{"compound": "YHfFe4", "space_group": "#216", "system": "AFM, alternating (001) planes", "method": "GGA-PBEsol", "density [g/cm³]": 9.815, "mean distance to the nearest neighbour [Å]": 2.556}
{"compound": "diiron trisulfide", "space_group": "#167", "system": "(0001)-plane biaxial strain: +0.8%", "method": "GGA-PBE", "strain normal to the (0001) plane [%]": -0.689}
{"compound": "CoNiAl2", "space_group": "P21", "system": "at 6 GPa", "method": "GGA-PBEsol", "volume [Å³ per atom]": 11.5}
{"compound": "wurtzite beryllium monoxide", "system": "(0001)-plane biaxial strain: +3.6%", "method": "GGA-PBE", "static dielectric constant": 8.2, "experiment": "unstrained BeO (P63mc): static permittivity = 6.7 (at 1 GHz)"}
{"compound": "NaFeAs", "space_group": "P4/nmm", "system": "-3% biaxial strain in the (001) plane", "method": "PW91", "remark": "doubtful", "density of states within about 0.2 eV of the Fermi level [states/eV per atom]": 0.577}
{"compound": "TlFeHfF7", "space_group": "Cmcm", "method": "r²SCAN", "net magnetic moment [μB per atom]": 0.40}
{"compound": "Ba2YAg3O6", "space_group": "#123", "method": "GGA-PBEsol", "formation energy [eV per atom]": -1.67}
{"compound": "cubic Laves phase SrPd2", "space_group": "#227", "method": "PET-OMat-S (machine-learned potential)", "bulk modulus [GPa]": 78}
{"compound": "In2Al3P5", "space_group": "R3m", "method": "GGA-PBE", "calculated band gap [eV]": 1.38}
{"compound": "Hf2ZrNbSe8", "space_group": "P-4m2", "method": "MACE-MPA-0 (machine-learned potential)", "remark": "without LO-TO splitting", "highest zone-center phonon frequency [cm⁻¹]": 204}
{"compound": "GaInN2", "space_group": "#8", "method": "GGA-PBE", "remark": "doubtful", "mean electron effective mass [electron masses]": 0.10}
{"compound": "Zr3HfO8", "space_group": "#25", "method": "MACE-MPA-0 (machine-learned potential)", "volume [Å³ per atom]": 11.7}
{"compound": "BaCd2P2", "space_group": "P-3m1", "system": "on the lattice of BaCd2As2", "method": "GGA-PBE", "bulk modulus [GPa]": 34}
{"compound": "Li4Ga4S3Se5", "space_group": "#156", "system": "same cell size and shape as In4Ga4S3Se5", "method": "LDA", "density of states within about 0.4 eV of the Fermi level [states/eV per atom]": 0.293}
{"compound": "MgLaYO4", "space_group": "#107", "method": "mBJ", "calculated smallest direct gap [eV]": 4.245}
{"compound": "TaMoN2", "space_group": "#156", "method": "GGA-PBEsol", "formation energy [eV per atom]": -0.92}
{"compound": "ScIn2GaN4", "space_group": "#156", "system": "(0001)-plane biaxial strain: -1.2%", "method": "CHGNet 0.3.0 (machine-learned potential)", "volume [Å³ per atom]": 14.5}
{"compound": "YGa2InN4", "space_group": "#119", "method": "r2SCAN+SOC", "calculated band gap [eV]": 0.73}
{"compound": "Fe2Co3Au3", "space_group": "#47", "method": "GGA-PBE", "formation energy [eV per atom]": 0.14}
{"compound": "Na2CdSnSe4", "space_group": "C2/m", "system": "-2.25% biaxial strain in the (010) plane, other dimensions held", "method": "GGA-PBEsol", "energy relative to the unstrained cell [meV/atom]": 7.926, "mean in-plane stress, positive in tension [GPa]": -2.384}
{"compound": "Nb2S2TeSe", "space_group": "#160", "system": "(0001)-plane biaxial strain: +0.75%", "method": "PBE+D3(BJ)", "remark": "doubtful", "energy relative to the unstrained cell [meV/atom]": 1.191}
{"compound": "RuVO4", "space_group": "#65", "method": "PW91", "density of states within about 0.2 eV of the Fermi level [states/eV per atom]": 0.579}
{"compound": "TaSbO5", "space_group": "#38", "method": "GGA-PBE", "hole mass (harmonic mean over directions) [m_e]": 2.050}
{"compound": "sphalerite-type cadmium(II) selenide", "method": "PBE+U", "volume [Å³ per atom]": 29.8, "experiment": "CdSe (P63mc): volume = 28.05 Å³/atom (diffraction)"}